PBEsol gives O-site Cl in calcite lutetium borate (Cl doping level: 5.56%) (remark: doubtful: the cell's symmetry or starting geometry may have kept it from a lower structure) a cell parameter a of 5.034 Å, a cell length c of 16.08 Å, a mean nearest-neighbor distance dNN of the dopant site of 1.880 Å and a relative variation of the volume per atom of 3.566 %. revPBE gives Zn₂PI(11-20) in R3m, No. 160 (8.1 Å thick film) a conduction band minimum below the vacuum level of 3.2 eV. LDA predicts that Ga-site In (site 1 of 2) in ordered Ga₀.₅Al₀.₅N in P3m1, No. 156 (1 out of 8) has a theoretical largest gap near EF of 2.550 eV and a theoretical energy of the lowest unoccupied state relative to the highest occupied state of 2.550 eV. rev-vdW-DF2 gives an ultrathin sheet of silicon phosphide in C2/m, No. 12 (2 ML) a theoretical minimum vertical band gap of 1.518 eV. When bulk SiP (Cmc21) is measured, the band gap is 1.71 eV.